crystal & symmetry & case & theory & remark & result & experiment \\
\hline
CuLiO4Sr2 & P4/mmm & - & r²SCAN+D4 & - & mean atomic volume 13 Å3/atom & - \\
CdZnTe2 & Pmm2 & +1% biaxial strain in the (001) plane & PBEsol & - & computed minimum direct energy gap 0.835 eV & - \\
CsF6KSb & P3m1 & on the lattice of CsKBiF6 & PBEsol & - & ⟨dNN⟩ 2.265 Å; average nearest-neighbor distance at the 6-coordinate Sb site 2.050 Å & - \\
Ag2PbSe2 & I4/mmm & - & HSE12s & - & computed minimum direct energy gap 0.799 eV; median of the optical transition energies 3.258 eV & - \\
Rh5W & P-62m & - & PBEsol & - & room-temperature resistivity 15 μΩ·cm & - \\
Hg3SSeTe & Imm2 & - & LDA & - & formation energy from the elements -0.2 eV per atom & - \\
TiBr3 & R-3 & - & rVV10 & - & formation energy from the elements -1.5 eV per atom & formation enthalpy = -131.5 kcal/mol (BiI3 type, 298 K) \\
Zr2CN & Pmma & - & r²SCAN & - & λep 0.985; electronic mean free path ℓ at 300 K 3.381 nm & - \\
AlAsGa2P2 & P-3m1 & at 1.5 GPa & HSE06 & - & lowest Γ-point phonon frequency excluding acoustic modes (imaginary reported as negative) 70.30 1/cm & - \\
AlLaMgMn2 & F222 & - & HSE12s & doubtful: this method may have relaxed the cell to another structure than the given one & total magnetic moment per atom 1.8 Bohr magnetons per atom & - \\
Hf3Te2 & I4/mmm & - & rVV10 & - & formation energy from the elements -0.5 eV per atom & - \\
B4PAsSb2 & Amm2 & - & PBEsol & doubtful & average ε∞ 10.99; direction-averaged lattice contribution to the thermal conductivity at 300 K 163.8 W/mK; directionally averaged lattice thermal conductivity at 300 K without isotope scattering 196.4 W/mK; direction-averaged n(0) 3.315 & - \\
AsNb & I41md & -2.4% biaxial strain in the (100) plane & PBEsol & - & mean atomic volume 17 Å3/atom & unstrained AsNb (I41md): volume = 17.39 Å³/atom (diffraction) \\
Zr2SnSe3Te3 & P3m1 & - & PBEsol & doubtful: it includes the strain energy of another functional's geometry & formation energy from the elements -0.8 eV per atom & - \\
TaFeRh2 & P4/mmm & - & MACE-MPA-0 (machine-learned potential) & - & mean atomic volume 14 Å3/atom & - \\
CsF6GaSn & P1 & -3.6% uniaxial strain along [001] & CAM-B3LYP & doubtful: this method may have relaxed the cell to another structure than the given one & lowest Γ-point phonon frequency excluding acoustic modes (imaginary reported as negative) 21.17 1/cm & - \\
AlBCr2 & P63/mmc & +1.6% uniaxial strain along [11-20], other dimensions held & PBEsol & - & lowest Γ-point phonon frequency excluding acoustic modes (imaginary reported as negative) 112.8 1/cm & - \\
Cd4S2SeTe & I-4 & - & LDA & - & lowest Γ-point phonon frequency excluding acoustic modes (imaginary reported as negative) 42.68 1/cm & - \\
CoNi2Pt & F222 & - & r²SCAN+rVV10 & - & DOS within ~0.4 eV of EF 0.949 states/eV per atom; electron spin polarization in an energy window around EF -69.64 %; largest on-site spin moment 2.059 Bohr magnetons & - \\
Ca2HgZnSe4 & R3m & - & r²SCAN & without LO-TO splitting & top zone-centre optical mode 264 1/cm & - \\
Mn2O6Zr & P-31m & at 5 GPa & r²SCAN & not the ground state & largest on-site spin moment 2.591 Bohr magnetons & - \\
AlCu3Ga2O6 & C2/m & - & HSE06 & - & effective mass of electrons 0.52 m₀ & - \\
AgTe2Y & P-3m1 & - & r²SCAN & - & static dielectric constant 23 & - \\
AlScIn2N4 & P2/m & - & r²SCAN & - & computed band gap 1.4 eV & - \\
HSY & P63/mmc & on the lattice of CeSH & HSE06 & - & computed minimum direct energy gap 2.732 eV & - \\
Au2V & I4/mmm & - & HISS & not the ground state & total magnetic moment per atom 1.0 Bohr magnetons per atom & - \\
Hf2InS & R3m & - & PET-MAD-S 1.6 (machine-learned potential) & - & mean atomic volume 20 Å3/atom & - \\
L10 IrMn & - & +1.5% uniaxial strain along [001] & SevenNet-l3i5 (machine-learned potential) & - & maximum zone-centre vibrational frequency of the computational cell 195.1 1/cm; E(ε) − E(0) 2.004 meV per atom; uniaxial normal stress (compression negative) 3.268 GPa & - \\
HfO8Si2Zr & I-4 & +2.4% biaxial strain in the (001) plane & AM05 & - & computed minimum direct energy gap 4.204 eV & - \\
ordered K0.25Rb0.75F2 & Immm & - & PBEsol & - & mean atomic volume 18 Å3/atom & - \\
Se2V & Pbca & - & HSE06 & doubtful: it relaxed to a cell whose proportions differ from the given one's by over 8% & total magnetic moment per atom 0.5 Bohr magnetons per atom & - \\
ordered Hg0.75Cd0.25S & P-43m & - & MS1 & doubtful: the gap is so narrow that the bands may be crossed or inverted & computed band gap 0.1 eV & - \\